Computed values

Task: estimate the r2SCAN+rVV10 result for SrTlO2Br (P21/m).
Answer: energy above hull 75 meV/atom, cohesive energy 4.04 eV/atom, density 5.53 g/cm³ and formation energy with spin-orbit coupling -1.732 eV/atom

Task: estimate the r²SCAN result for Al2Fe7Sc3 (R-3m).
Answer: log moment slope with log volume 1.05 and hydrostatic bulk modulus 113 GPa

Task: estimate the r²SCAN result for Al2Au7Ag3 (P-1).
Answer: states at Fermi level with spin-orbit coupling 0.28 per eV per atom

Q: What does r²SCAN give for K2U3O8(TeO3)2 (P-1)?
A: The shear modulus is 21.6 GPa, the Young's modulus is 53.4 GPa, the Poisson ratio is 0.24, the density is 5.89 g/cm³, the hydrostatic bulk modulus is 26.4 GPa and the universal anisotropy index is 2.9.

Q: What does r²SCAN give for Al3Sr2Ge (Pmm2)?
A: The interband ε2 (3 eV) is 16 and the interband ε2 (5 eV) is 5.5.

Task: estimate the r²SCAN result for Zn4Sr3 (Cmcm).
Answer: states at the Fermi level 0.69 per eV per atom

Q: What does r²SCAN give for Ag6PtPd2 (C2/m)?
A: The field gradient Vzz (Pd) is 0.81 ×10²¹ V/m², the field gradient's asymmetry (Pd) is 0.70, the quadrupole coupling size (Pd) is 13.0 MHz and the highest NQR line (Pd) is 3.61 MHz.

Q: What does r2SCAN+U give for AcV3B4O12 (R3)?
A: The hole mass (in the ab plane) is 18 m_e and the hole mass (along c) is 11 m_e.

Task: estimate the HSE06 result for InUCl5 (C2/c).
Answer: theoretical least direct gap 2.95 eV

Q: What does r²SCAN give for AgPt2Ba2 (Immm)?
A: The interband ε2 (3 eV) is 9.2 and the interband ε2 (5 eV) is 6.0.

Q: What does r2SCAN+U shifted to the HSE06 gap give for FeSnB2O6 (P-1)?
A: The refractive index at 589 nm (perpendicular to the ab plane) is 1.80, the refractive index at 589 nm (at 28° from b) is 1.89 and the refractive index at 589 nm (along a) is 1.90.

Task: estimate the r²SCAN result for Sr3V2S8 (R-3m).
Answer: bulk over shear modulus 3.69, longitudinal sound speed 4.33 km/s, transverse sound speed 1.93 km/s, mean sound speed 2.18 km/s, Debye temperature 224 K and minimum lattice thermal conductivity 0.54 W/(m K)

Task: estimate the r²SCAN result for Ag3AsS4 (Pmn21).
Answer: r2SCAN gap without the coupling 0.85 eV

Q: What does HSE06 give for Mn(SO4)2·2H2O (P-1)?
A: The sizes of the largest moments within atomic spheres (Mn) is 2.62 μB.

Task: estimate the r²SCAN result for V4ZrB2 (Cmmm).
Answer: states at the Fermi level 0.51 per eV per atom

Task: estimate the r²SCAN result for Sn3Y (Cmcm).
Answer: plasma frequency 4.64 eV, rms Fermi velocity 7.96 ×10⁵ m/s, resistivity times mean free path 19.6 ×10⁻¹⁶ Ω m², lowest plasma frequency 3.01 eV, highest plasma frequency 5.34 eV and resistivity times mean free path along best axis 15.4 ×10⁻¹⁶ Ω m²

Task: estimate the r²SCAN result for GaIn2Pt2PdZr3 (Amm2).
Answer: elastic constant (C11) 184 GPa, elastic constant (C12) 112 GPa, elastic constant (C13) 126 GPa, elastic constant (C22) 246 GPa, elastic constant (C23) 103 GPa and elastic constant (C33) 240 GPa

Task: estimate the r2SCAN+rVV10 result for C14H12CoN4 (C2/c).
Answer: electron mass (along c) 47 m_e

Task: estimate the r²SCAN result for Au4Pt3La2 (Fmmm).
Answer: nearest neighbours (Pt–Pt) 2.71 Å, nearest neighbours (Au–Au) 2.75 Å and nearest neighbours (La–Au) 3.17 Å

Task: estimate the r²SCAN result for BiInMg4 (P4/mmm).
Answer: interband ε2 (0.5 eV) 5.1, interband ε2 (0.75 eV) 3.8, interband ε2 (1 eV) 4.3, interband ε2 (1.25 eV) 5.1, interband ε2 (1.5 eV) 9.1 and interband ε2 (2 eV) 23

Q: What does HSE06 give for CuAgS (Cmcm)?
A: The theoretical band gap is 1.03 eV.
Experimentally, CuAgS (room-temperature orthorhombic (beta), Cmc21) has a band gap of 1.25 eV (powder, 300 K, diffuse reflectance).

Q: What does r²SCAN give for Zn2PO5H (Pnnm)?
A: The electrons per atom (filled shells, Zn 3d) is 10, the band centre from the valence band top (filled shells, Zn 3d) is -4.24 eV, the electrons per atom (filled shells, H 1s) is 0.3, the band centre from the valence band top (filled shells, H 1s) is -6.22 eV, the electrons per atom (filled shells, P 3p) is 1.0 and the band centre from the valence band top (filled shells, P 3p) is -5.62 eV.

Q: What does r2SCAN shifted to the HSE06 gap give for AlLaF6 (Fm-3m)?
A: The onset of direct absorption at 10 per μm is 9.45 eV, the direct absorption at 589 nm is 0.00 per μm and the efficiency of an ideal solar cell 0.5 μm thick by direct absorption is 0.0 %.

Task: estimate the r²SCAN result for Ru5NbZr2Si2 (P4/mbm).
Answer: field gradient Vzz (Zr) -3.36 ×10²¹ V/m², field gradient's asymmetry (Zr) 1, quadrupole coupling size (Zr) 14.3 MHz, highest NQR line (Zr) 3.78 MHz, field gradient Vzz (Nb) -0.32 ×10²¹ V/m² and field gradient's asymmetry (Nb) 0.00